First-principles data

When L12 CrPd3 is calculated with HSEsol (remark: not the ground state; without LO-TO splitting), the top optical phonon is 217 cm⁻¹.
We ran r2SCAN+D3(BJ) on Al2Se2S [Cm] and found that its theoretical band gap is 2.6 eV.
We ran DFT-r2SCAN on Hf2OSe [P63/mmc] and found that its energy of formation is -1.6 eV per atom.
When ordered TaGe0.5Si1.5 [Amm2, #38] is calculated with DFT-PBEsol, the resistivity at 300 K is 10 μΩ cm. Measurements on TaGe0.5Si1.5 (alloy, P6222) find a resistivity of 73 μΩ cm (298 K).
When Si4Ge3Sn [P3m1] is calculated with DFT (LDA), the density of states within about 0.2 eV of the Fermi level is 0.093 states/eV per atom.
We ran WC on LaGaSe2 [R-3m, #166] and found that its hole mass (harmonic mean over directions) is 0.295 m_e, its shear modulus (Hill average) is 21.99 GPa, its Young's modulus (Hill average) is 55.89 GPa, its elastic constant C11 is 71.44 GPa and its elastic constant C12 is 22.61 GPa.
When AgPd3AuSn [P1, #1] is calculated with DFT-PBEsol, the energy of formation is -0.3 eV per atom.
We ran DFT-HSE06 on CaTlO6I [P312] and found that its theoretical band gap is 3.2 eV.
When Ba2Cu2Cd2S5 [C2/m, #12] (uniaxial [001] strain of -2%) is calculated with DFT-r2SCAN (remark: without LO-TO splitting), the top optical phonon is 306 cm⁻¹.
We ran DFT-r2SCAN on BaSrCdB2O6 [Cm, #8] and found that its volume is 13 Å³ per atom.
When wurtzite zinc telluride [P63mc, #186] ([11-20]–[0001] shear strain: +1.2%) is calculated with MS2, the theoretical smallest direct gap is 1.574 eV. Experimentally, ZnTe (P63mc) has a band gap of 2.3 eV (nanostructure, micro-photoluminescence of single nanowires at room temperature).
We ran RS-DDH on rock salt potassium bromide and found that its theoretical band gap is 7.2 eV. When it is measured, the band gap is 7.4 eV.
We ran DFT-PBEsol on LuCuS2 [P3m1, #156] and found that its lowest optical phonon at the zone centre (negative if imaginary) is 88.70 cm⁻¹.
When CaLa2SiO6 [R-3] is calculated with LAK, the energy of formation is -3.5 eV per atom.
When InGa2Te2 [Cm, #8] is calculated with MACE-MPA-0 (machine-learned potential), the highest zone-centre vibration of the computed cell is 129.9 cm⁻¹ and the energy of mixing from In3Te2 and Ga3Te2 in the R-3m structure is 5.252 meV/atom.
When Ca2PbSb2 [Immm, #71] is calculated with DFT-r2SCAN, the volume is 30 Å³ per atom.
When Mg2LaAs2 [P-3m1, #164] is calculated with PET-OMat-S (machine-learned potential) (remark: without LO-TO splitting), the top optical phonon is 265 cm⁻¹.
We ran HISS on CsLiGeF6 [P312] (+1.5% biaxial strain in the (0001) plane) and found that its volume is 17 Å³ per atom.
When Ti2MoSn [Ama2] is calculated with MACE-MPA-0 (machine-learned potential), the lowest optical phonon at the zone centre (negative if imaginary) is 86.69 cm⁻¹.
We ran SevenNet-l3i5 (machine-learned potential) on Rh2IrSb [I4/mmm, #139] (in the unit cell of Rh2CoSb) and found that its lowest optical phonon at the zone centre (negative if imaginary) is 86.25 cm⁻¹.
When ordered Ag2Si0.5Ge0.5Te3 [Cm, #8] is calculated with DFT-PBEsol, the shear modulus (Hill average) is 13.97 GPa, the Young's modulus (Hill average) is 38.27 GPa, the highest zone-centre vibration of the computed cell is 345.8 cm⁻¹, the energy of mixing from Ag2GeTe3 and Ag2SiTe3 in the Imm2 structure is -1.345 meV/atom, the Poisson's ratio (Hill average) is 0.370 and the longitudinal speed of sound in a polycrystal is 3.358 km/s.
We ran DFT (LDA) on LaPdSb [F-43m, #216] and found that its volume is 25 Å³ per atom.
When Ti2Al [P63/mmc, #194] is calculated with DFT-r2SCAN, the density of states within about 0.2 eV of the Fermi level is 1.026 states/eV per atom, the shear modulus (Hill average) is 76.03 GPa, the Young's modulus (Hill average) is 189.0 GPa, the elastic constant C11 is 230.6 GPa, the elastic constant C12 is 102.1 GPa and the elastic constant C13 is 48.90 GPa.
We ran DFT-HSE06 on Cu2ZnZrSe4 [I-4, #82] and found that its energy of formation is -0.8 eV per atom.